formula & symmetry & system & expt. & method & remark & highest-frequency Γ mode without LO–TO splitting [1/cm] \\
\hline
SiH$_3$I & Pmn2$_1$, no. 31 & at 4.5 gigapascals & - & rVV10 & without LO-TO splitting & 2240 \\
tungstia (WO$_3$) & P4/nmm, no. 129 & sheared by +3% between the [001] and [110] axes & - & DFT-PBEsol & without LO-TO splitting & 1034 \\
YPd$_2$In & P6$_3$/mmc, no. 194 & at 9 gigapascals & - & DFT-PBEsol & without LO-TO splitting & 207 \\
Ti$_4$Fe & I4/m, no. 87 & +0.8% equibiaxial strain in (001) & - & EAM (force field) & without LO-TO splitting & 297 \\
Rb$_3$La$_3$S$_3$Te$_2$Se & Cm, no. 8 & - & - & DFT-PBEsol & without LO-TO splitting & 212 \\
TlGa$_3$Al$_2$P$_6$ & P3m1, no. 156 & - & - & MACE-MPA-0 (machine-learned potential) & without LO-TO splitting & 431 \\
calcium dioxide (CaO$_2$) & Cmcm, no. 63 & - & - & PBEsol+D3 & without LO-TO splitting & 880 \\
B3 beryllium telluride & - & -2.25% uniaxial strain parallel to [110] & BeTe (F-43m): highest zone-centre phonon = 461 cm⁻¹ (film, Raman scattering) & GFN1-xTB (tight binding) & without LO-TO splitting & 642 \\